HSE06 predicts that Sc2C [P-3m1] (-1% biaxial strain in the (0001) plane) (remark: without LO-TO splitting) has a highest optical phonon frequency at Γ of 492 cm^-1.

LMBJ gives Al₅AsSb₄ [No. 160] a theoretical minimum direct band gap of 0.987 eV.

r²SCAN gives fcc Ca [Fm-3m] (+3% uniaxial strain along [111], other dimensions held) an electrical resistivity at 300 K of 5.6 micro-ohm cm. Experiment gives unstrained Ca (Fm-3m) a resistivity of 3.6 μΩ cm (273 K).

HSE06 predicts that MgZn₄Se₃Te₂ [No. 160] has a theoretical minimum direct band gap of 1.557 eV.

HSEsol predicts that SrCaCd [No. 129] has a bulk modulus K of 22 GPa.

r²SCAN gives Mg₃CdTeS₃ [No. 160] a hole effective mass (harmonic mean over directions) of 0.597 m_e, a highest Γ-point phonon frequency of the simulation cell of 319.2 cm^-1 and an E_mix (ref. Mg₃CdTe₄ and Mg₃CdS₄, both P-43m) of 41.62 meV per atom.

PET-OMAD-S (machine-learned potential) gives K₂Li₂TeSe [No. 26] a shear sound speed (polycrystalline) of 2.073 km s⁻¹ and a Debye temperature from elastic constants of 232.2 K.

PBEsol predicts that Ir₂InGa [No. 123] has a Debye temperature from elastic constants of 304.3 K.

HSE06@PBE predicts that Mg2NF [I41/amd] (-1% biaxial strain in the (110) plane) has a theoretical minimum direct band gap of 3.640 eV.

optB88-vdW gives Cu4Sn [I4/m] (+0.8% biaxial strain in the (001) plane) a volume per atom of 14.1 A^3/atom.

HSEsol predicts that PdGa [No. 221] has a volume per atom of 14.2 A^3/atom. When PdGa (P213) is measured, the volume is 14.68 Å³/atom (295 K, diffraction).

HSE06 predicts that CdWN2 [P63mc] has an enthalpy of formation of -0.04 eV per atom.

HSE06 predicts that Nb₂CoIr₃ [No. 166] (remark: doubtful: the cell isn't fully relaxed) has an electronic DOS in a window of about ±0.2 eV centered on the Fermi energy of 0.612 states/eV per atom, an electron spin polarization in an energy window around E_F of 5.95 % and a largest atomic spin magnetic moment of 2.093 Bohr magnetons.

PET-OMat-S (machine-learned potential) gives SrMgAu₂Si₂ [No. 164] (cell parameters taken from SrMgCu₂Si₂) a lowest zone-centre optic mode frequency (negative when imaginary) of 44.78 cm^-1.

HSE06 gives Zn₃In₂O₆ [No. 160] a theoretical band-gap energy of 2.29 eV. In experiments on Zn3In2O6 (lamellar, wurtzite-type ZnO slabs interspersed with InO3 lamella, R-3m), the band gap is 2.6 eV.

HISS predicts that Nb3RuMo4 [P4/mmm] has a theoretical band-gap energy of 0.00 eV.